Calculated properties

## NaScS$_{2}$O$_{8}$ in #12
r2SCAN+rVV10 results
volume: 13 Å^3/atom

## alpha-ZnSO$_{4}$
r²SCAN results
volume: 11 Å^3/atom
experimental value: volume = 11.55 Å³/atom (diffraction)

## YHSe in #187
r2SCAN+rVV10 results
volume: 16 Å^3/atom

## TlNbTiC in #187
GGA-PBEsol results
volume: 15 Å^3/atom